DFT results

compound, space group, case, theory, calculated band gap [eV], measured
Eu₃O₂S, P-3m1, -, HSEsol, 0.00, -
F₆Li₂Pt, P4₂/mnm, biaxially strained by +3% in the (001) plane, DFT-PBEsol, 2.39, -
GaN, -, biaxially strained by +2% in the (0001) plane, HSE06+D3(BJ), 2.71, "unstrained GaN (wurtzite, P63mc): band gap = 3.3 eV"
AgGa, Pm-3m, -, LAK, 0.00, -
Fe5CoNi2B8, Pm, +2% uniaxial strain along [100], DFT-PBEsol, 0.00, -
GaAlN2, R3m, -, DFT-PBE, 2.52, -
Ge₃Si₂Sn, Imm2, +1% [001] uniaxial strain, DFT-r2SCAN, 0.50, -
Al₄MgO₈Zn, Cm, biaxially strained by -0.75% in the (001) plane, DFT-r2SCAN, 4.12, -
O₈ScTa₂Y, C2, "[100], [010] shear strain component = +4.5%", DFT (LDA), 3.75, -
ordered Mg₀.₂Zn₀.₈O, R-3m, -, DFT-HSE06, 3.17, "Mg0.2Zn0.8O (wurtzite, P63mc): band gap = 3.58 eV (film, 300 K, UV-Vis transmittance and reflectance)"
CsRb, P4/mmm, +3% biaxial strain in the (100) plane, DFT-PBE, 0.00, -
O₁₆Pb₃Sn₉, C222, -, DFT-r2SCAN, 0.51, -
GeSSe, -, nanosheet, SCAN, 0.37, -
CaB6, Pm-3m, "+2.4% biaxial strain in the (110) plane, other dimensions held", DFT-PBE, 0.00, unstrained CaB6 (Pm-3m): band gap = 1.0 eV
ordered SnS₁.₅Se₀.₅, P3m1, -, DFT-r2SCAN, 0.92, -
InScN2, P3m1, -, B3LYP, 2.72, -